orthorhombic MoIrGe (Imma)
functional: HSE
calculated VBM–CBM gap: 0.0 eV

tetragonal CeIrSi3 (I4mm), lattice fixed to that of LuIrSi3
functional: PBEsol+U+SOC
calculated VBM–CBM gap: 0.0 eV
experiment: unstrained CeIrSi3 (I4mm): band gap = 0 eV (a metal, no gap)

monoclinic SbBiTeSe2 (Cm)
functional: ωB97X
calculated VBM–CBM gap: 4.5 eV
experiment: SbBiTeSe2 (tetradymite solid solution, R-3m): band gap = 0.3 eV (77 K, scanning tunneling spectroscopy)

monoclinic MgGeO3 (C2/m)
functional: AM05
calculated VBM–CBM gap: 2.9 eV
experiment: MgGeO3 (Pbca): optical gap = 5.68 eV (polycrystal, 295 K, diffuse reflectance)